First-principles data

With PET-OMAD-S (machine-learned potential), we obtain for wurtzite CdS [P63mc] (+1.2% uniaxial strain along [0001]) an energy relative to the unstrained cell of 0.745 meV/atom and a uniaxial stress, positive in tension of 0.805 GPa.

Calculations on ordered In₀.₅Ga₀.₅S [P6₃mc] with optB88-vdW yield a formation energy of -0.72 eV/atom.

Calculations on NaLuMn₆O₈ [R3] with r2SCAN yield a theoretical gap between filled and empty bands at the mesh's k-points, which can be wider than the band gap (0 if under 0.1 eV) of 0.58 eV.

With r2SCAN, we obtain for AgCu₃InBi [P-6m2] a density of states within about 0.2 eV of the Fermi level of 0.313 states/eV per atom.

Calculations on ScTi₂V [Pmm2] with PBE yield a density of 4.474 g/cm³, a mean distance to the nearest neighbour of 2.796 Å, a lattice constant a of 2.911 Å, a lattice constant b of 4.624 Å, a lattice constant c of 5.283 Å and a mean distance from the Ti site to its 12 nearest neighbours of 2.936 Å.

Calculations on VMoSSe₃ [P3m1] (using the WMoSSe₃ cell parameters) with PBE yield a magnetic moment of 0.16 μB/atom.

With HSE06@PBE, we obtain for TaSbO₅ [Pm] (+3.6% strain along [010], no Poisson relaxation) a theoretical smallest direct gap of 2.594 eV.

With PBEsol, we obtain for wurtzite MgTe a volume of 33.3 Å³/atom. Experiment gives it a volume of 32.42 Å³/atom (diffraction).

Calculations on L12 PdFe₃ [Pm-3m] (ferromagnetically ordered) with PBE yield a density of states within about 0.4 eV of the Fermi level of 1.088 states/eV per atom, a spin polarisation near the Fermi level of -65.35 % and a largest spin moment on one atom of 2.729 μB.

With r2SCAN, we obtain for MnNbAs₂ [P-3m1] (+1% equibiaxial strain in (0001)) a magnetic moment of 0.83 μB/atom.

With HSE06@PBE, we obtain for Ba₂CaAs₂ [Cmc2₁] (+3.6% equibiaxial strain in (001)) a theoretical smallest direct gap of 1.628 eV.

Calculations on Sr₂Fe₂O₅ [P4/mmm] with PBE yield a volume of 12.8 Å³/atom. As measured, Sr2Fe2O5 (Ima2) has a volume of 13.57 Å³/atom (diffraction).

Calculations on TiO₂ [Pa-3] (using the SnO₂ cell parameters) with PBE yield a theoretical smallest direct gap of 1.417 eV. In experiments on unstrained TiO2 (anatase, I41/amd), the smallest direct gap is 3.5 eV.

With rev-vdW-DF2, we obtain for Bi2SbGaTe6 [Cm] (+1.5% biaxial strain in the (100) plane, other dimensions held) a mean distance to the nearest neighbour of 2.974 Å, a shortest distance from Bi to its first shell of neighbours of 3.112 Å and a longest distance from Bi to its first shell of neighbours of 3.310 Å.

Calculations on ordered AlP₀.₃₇₅As₀.₆₂₅ [Amm2] with PBEsol (remark: without LO-TO splitting) yield a highest zone-center phonon of 421 cm-1.

Calculations on AgCrSe₂ [R3m] (ferromagnetically ordered) with mBJ yield a largest spin moment on one atom of 2.833 μB. In experiments on AgCrSe2 (layered R3m, ordered Ag), the ordered moment is 2.58 μB (for Cr, 1.5 K, neutron powder diffraction).